| Crystal | Symmetry | System | Method | Remark | Result | experiment |
|---|---|---|---|---|---|---|
| Na2HfMoO6 | R3 | uniaxially strained by +0.5% along [1-100] | GGA-PBE | - | calculated Eg 1.75 eV | - |
| SrPbTi2O6 | P4/mmm | - | GGA-PBEsol | - | cell volume per atom 11.9 Å^3/atom | - |
| 6H-BaTiO3 | - | uniaxially strained by -1% along [1-100] | r²SCAN | - | cell volume per atom 13.1 Å^3/atom | unstrained BaTiO3 (P63/mmc): volume = 13.21 Å³/atom (296 K, diffraction) |
| ZnCdPbO3 | P4mm | at a pressure of 6 GPa | r²SCAN | doubtful: the gap is so narrow that the bands may be crossed or inverted | calculated lowest direct band-gap energy E_dir 0.978 eV | - |
| NbVC | P4/nmm | - | r²SCAN | - | density of states within about 0.2 eV of the Fermi energy 0.406 states/eV per atom | - |
| WAg | Cmme | - | GGA-PBEsol | - | formation enthalpy 0.32 eV per atom | - |
| NaMnP2O7 | P-1 | - | PBE+U | - | unit-cell parameter a 6.364 Å; length of lattice vector b 6.783 Å; unit-cell edge length c 6.800 Å | - |
| AlBNSb | P3m1 | at a pressure of 5 GPa | RPBE+D3 | - | density of states within about 0.2 eV of the Fermi energy 0.097 states/eV per atom | - |
| Al4PSbAs2 | I-4 | - | r²SCAN | - | harmonic mean of the directional hole effective masses 0.281 mₑ | - |
| NiAs-type MoN | - | - | LAK | - | density of states within about 0.2 eV of the Fermi energy 0.434 states/eV per atom; mean Fermi speed 7.390 10⁵ m/s | - |
| ZnSiO3 | Pnma | - | GGA-PBEsol | without LO-TO splitting | highest optical phonon frequency at Γ 816 cm-1 | - |
| GaSe | - | 2D sheet, both in-plane lattice constants changed by +1% | r²SCAN | - | strain energy per atom 1.869 meV atom⁻¹; average in-plane stress σ2D (+ tensile, − compressive) 0.930 N/m | - |
| Al5As4Sb | I-4m2 | - | r2SCAN+rVV10 | - | calculated Eg 1.40 eV | - |
| In2PAs | R3m | (0001) biaxial strain, ε = +1.5% | PET-OMat-S (machine-learned potential) | - | cell volume per atom 28.7 Å^3/atom | - |
| AgSbZr2O6 | P4/mmm | - | GGA-PBE | - | cell volume per atom 14.0 Å^3/atom | - |
| Ca3AsBr3 | Pm-3m | lattice fixed to that of Ca3AsCl3 | GGA-PBEsol | - | average nearest-neighbor distance ⟨dNN⟩ 2.846 Å; average nearest-neighbor distance at the 4-coordinate Br site 2.846 Å | - |